Simulation summary

N2 Re1 Zn1 (P63/mmc); PET-MAD-S 1.6 (machine-learned potential) (remark: doubtful: it relaxed to a cell whose proportions differ from the given one's by over 8%); V/N: 9.7 A^3/atom
luzonite AlGa3As4 (P-43m); DFT (PBEsol); V/N: 22.7 A^3/atom
GeO2 (Pna21); SevenNet-0 (machine-learned potential); V/N: 16.3 A^3/atom; vs measured: GeO2 (P42/mnm): volume = 9.20 Å³/atom (diffraction)
Co1 Ni3 Si4 (Pm), +3% (010) biaxial strain; GFN1-xTB (tight binding); V/N: 13.5 A^3/atom
Ba2FeMoO6 (P4/mmm); MACE-MPA-0 (machine-learned potential); V/N: 13.9 A^3/atom; vs measured: Ba2FeMoO6 (Fm-3m): volume = 13.13 Å³/atom (diffraction)
wurtzite AlN, +0.75% (0001) biaxial strain; MEAM (force field); V/N: 10.5 A^3/atom; vs measured: unstrained AlN (P63mc): volume = 10.43 Å³/atom (diffraction)
antifluorite Rb2Se, external pressure of 2 GPa; SCAN; V/N: 38.8 A^3/atom; vs measured: Rb2Se (Fm-3m) at ambient pressure: volume = 42.97 Å³/atom (diffraction)
Al3PAs2 (I-4m2); GFN1-xTB (tight binding); V/N: 21.5 A^3/atom
Pb5ZnS5Se (P2); PET-OMAD-S (machine-learned potential); V/N: 25.8 A^3/atom
Ba1 Cd1 Sb2 (I4/mmm), -4.5% (001) biaxial strain; RPBE; V/N: 32.4 A^3/atom
HgMg2SeTe2 (P3m1), +2.4% biaxial strain in the (0001) plane; PET-OMAD-S+D3(BJ) (machine-learned potential); V/N: 30.9 A^3/atom
C1 N1 Ta1 V1 (P31m); PET-OMat-S (machine-learned potential); V/N: 10.1 A^3/atom
CsKI2 (P-3m1); DFT (r2SCAN); V/N: 51.4 A^3/atom
Hf2 O8 Si1 Sn1 (I-4m2); r2SCAN+D3(BJ)-ATM; V/N: 11.9 A^3/atom
one-dimensional long-period superstructure PdCu3 (P4/mmm); PET-OMat-S (machine-learned potential); V/N: 12.8 A^3/atom; vs measured: PdCu3 (P4mm): volume = 12.61 Å³/atom (diffraction)
Cl8 Nb1 Sb1 (Cmmm); PBE+D3(BJ); V/N: 26.9 A^3/atom